Task: estimate the DFT (PBE) result for a 2D slab of Ti₂S₃Se (uniaxial strain ε_xx = +1%, x ∥ shortest lattice vector) (remark: doubtful).
Answer: IP 6.5 eV

Q: What does PET-OMAD-S (machine-learned potential) give for trigonal InGaAlP₃ [P3m1] (-1.5% axial strain in the [1-100] direction)?
A: The lowest zone-centre optic mode frequency (negative when imaginary) is 52.39 1/cm.

Task: estimate the DFT (r2SCAN) result for rhombohedral SnGe₅N₈ [R-3m] (-2.4% (11-20) biaxial strain, out-of-plane dimension fixed) (remark: doubtful).
Answer: direction-averaged hole mass m_h (harmonic mean) 1.077 m_e

Q: What does DFT (PBEsol) give for rhombohedral Pb₂HfZrO₆ [R3m]?
A: The lowest zone-centre optic mode frequency (negative when imaginary) is -83.09 1/cm and the mean clamped-ion dielectric constant is 5.977.

Task: estimate the DFT (PBEsol) result for tetragonal BaCaHf₂O₆ [P4/mmm].
Answer: volume 14 Å3/atom

Task: estimate the PET-OMat-S (machine-learned potential) result for MnFe6Pt2Ni [P4mm].
Answer: lowest zone-centre optic mode frequency (negative when imaginary) 57.30 1/cm

Q: What does DFT (PBEsol) give for orthorhombic HfMnSi₂ [Pmn2₁]?
A: The electronic DOS in a window of about ±0.2 eV centered on the Fermi energy is 0.393 states/eV per atom, the degree of spin polarisation around E_F is 51.44 % and the maximum site-projected spin moment is 1.093 μ_B.

Task: estimate the WC result for rhombohedral MgZnO₂ [R3m].
Answer: E_f -2.1 eV per atom

When HfO2 (monoclinic, P21/c) is measured, the smallest direct gap is 5.61 eV (powder, 300 K, diffuse reflectance).
Q: What does GW (G0W0@PBE) give for tetragonal HfO₂?
A: The computed lowest direct bandgap is 6.138 eV.

Task: estimate the DFT (PBEsol) result for orthorhombic Na₂CoGeO₄ [Pmn2₁] (under biaxial strain of -2% in the (100) plane).
Answer: a 6.457 Å, lattice parameter b 6.085 Å, c 5.247 Å, volumetric mass density 3.891 g/cm3, nearest-neighbor distance averaged over all atoms 1.899 Å and smallest first-neighbour distance of germanium 1.757 Å

Q: What does DFT (PBE) give for GeSi9 [I-4m2] (remark: doubtful: it includes the strain energy of another functional's geometry)?
A: The E_f is 0.0 eV per atom.

Q: What does SevenNet-0 (machine-learned potential) give for rhombohedral InGa₂AlO₆ [R3]?
A: The elastic stiffness coefficient c44 is 60.32 GPa, the ν_VRH is 0.324, the longitudinal sound velocity v_l (polycrystalline) is 6.840 km s⁻¹, the polycrystalline transverse sound velocity is 3.491 km s⁻¹ and the θ_D^el is 531.9 K.